B1 yttrium(III) nitride by PW91 → G_Hill 121.7 GPa, Hill Young's modulus EH 291.7 GPa, elastic constant C11 317.6 GPa, elastic constant C12 82.99 GPa, elastic constant C44 124.7 GPa
Ti3IrSi4 (Pm, monoclinic) by PET-OMat-S (machine-learned potential) → G_Hill 68.80 GPa, Hill Young's modulus EH 180.1 GPa, ν (Hill average) 0.309, isotropic aggregate VP 6.232 km s⁻¹, polycrystalline shear wave velocity 3.278 km s⁻¹, elastic Debye temperature θD 447.3 K
Ruddlesden-Popper Ba2ZrO4 (I4/mmm, tetragonal) by rigid-ion Morse (force field) → G_Hill 54.81 GPa, Hill Young's modulus EH 141.2 GPa, elastic constant C11 263.5 GPa, elastic constant C12 53.23 GPa, elastic constant C13 46.27 GPa, elastic constant C33 193.6 GPa
4H-metallic silver (P63/mmc, hexagonal), started as P63/mmc by PET-OMAD-S (machine-learned potential) → G_Hill 44.45 GPa, Hill Young's modulus EH 117.9 GPa, total energy with respect to the face-centered cubic phase 3.52 meV/atom, ν (Hill average) 0.326, isotropic aggregate VP 3.998 km s⁻¹, polycrystalline shear wave velocity 2.031 km s⁻¹; vs lab value: Ag (Fm-3m): shear modulus = 27 GPa (approximate), Young's modulus = 82.7 GPa (isotropic), Poisson's ratio = 0.367 (isotropic), longitudinal speed of sound = 3704 m/s (293 K), transverse speed of sound = 1.59 km/s (polycrystal, 293 K)
WZ aluminium arsenide by GFN1-xTB (tight binding) → G_Hill 27.42 GPa, Hill Young's modulus EH 72.38 GPa, elastic constant C11 106.0 GPa, elastic constant C12 54.07 GPa, elastic constant C13 37.44 GPa, elastic constant C33 134.2 GPa; vs lab value: AlAs (F-43m): shear modulus = 44 GPa, Young's modulus = 116 GPa
PbZnSSe (P4/mmm, tetragonal) by PET-OMat-S (machine-learned potential) → G_Hill 27.46 GPa, Hill Young's modulus EH 70.69 GPa, elastic constant C11 96.96 GPa, elastic constant C12 50.88 GPa, elastic constant C13 25.50 GPa, elastic constant C33 101.8 GPa
diamond-cubic germanium (Fd-3m, cubic) by PET-OMAD-S (machine-learned potential) → G_Hill 39.38 GPa, Hill Young's modulus EH 98.09 GPa, elastic constant C11 101.9 GPa, elastic constant C12 45.32 GPa, elastic constant C44 49.13 GPa, ν (Hill average) 0.245; vs lab value: shear modulus = 55 GPa (polycrystal, 298 K), Young's modulus = 131.1 GPa (298 K), C11 = 124 GPa (diamond, 298 K, ultrasound), C12 = 47.9 GPa (single crystal, 293 K, ultrasonic), C44 = 68 GPa (cubic), Poisson's ratio = 0.278 (cubic)
ordered Sn0.375Si0.625 (Pm, monoclinic) by GFN1-xTB (tight binding) → G_Hill 28.68 GPa, Hill Young's modulus EH 76.24 GPa, ν (Hill average) 0.329, estimated Vickers hardness (empirical correlation) 4.331 GPa, isotropic aggregate VP 5.276 km s⁻¹, polycrystalline shear wave velocity 2.663 km s⁻¹
CuAu-ordered In0.5Ga0.5P (P-4m2, tetragonal) by DFT-PBE → G_Hill 38.94 GPa, Hill Young's modulus EH 97.73 GPa, elastic constant C11 124.3 GPa, elastic constant C12 25.16 GPa, elastic constant C13 48.62 GPa
tiemannite (mercury(II) selenide) by PBEsol+D3(BJ) → G_Hill 11.37 GPa, Hill Young's modulus EH 32.05 GPa, elastic constant C44 17.86 GPa, polycrystalline shear wave velocity 1.191 km s⁻¹, elastic Debye temperature θD 130.9 K; vs lab value: shear modulus = 14.8 GPa (isotropic average of measured elastic constants), C44 = 22 GPa (at 300 K, by pulse-echo sound-velocity measurements), Debye temperature = 151 K
Zr5Al2C3 (R-3m, rhombohedral) by PET-OMat-S (machine-learned potential) → G_Hill 92.57 GPa, Hill Young's modulus EH 224.4 GPa, elastic constant C11 265.7 GPa, elastic constant C12 76.45 GPa, elastic constant C13 59.34 GPa, elastic constant C33 249.3 GPa
Na4AgAlSn2 (C2/m, monoclinic) by PET-OMAD-S (machine-learned potential) → G_Hill 13.92 GPa, Hill Young's modulus EH 34.36 GPa
MgScS2I (I-4m2) by PET-MAD-S 1.6+D3(BJ) (machine-learned potential) → G_Hill 17.39 GPa, Hill Young's modulus EH 47.09 GPa, elastic constant C11 66.40 GPa, elastic constant C12 39.50 GPa, elastic constant C13 45.74 GPa, elastic constant C33 100.5 GPa
Al2NP (R3m, rhombohedral) by MACE-MPA-0 (machine-learned potential) → G_Hill 53.11 GPa, Hill Young's modulus EH 137.8 GPa, elastic constant C11 174.6 GPa, elastic constant C12 76.62 GPa, elastic constant C13 67.11 GPa, elastic constant C33 262.1 GPa
PbBrI (P3m1, trigonal) by rev-vdW-DF2 → G_Hill 7.06 GPa, Hill Young's modulus EH 18.27 GPa, elastic constant C11 29.41 GPa, elastic constant C12 9.62 GPa, elastic constant C13 10.04 GPa
HfSi2CGe2 (Imm2, orthorhombic) by PET-OMat-S (machine-learned potential) → G_Hill 31.19 GPa, Hill Young's modulus EH 84.15 GPa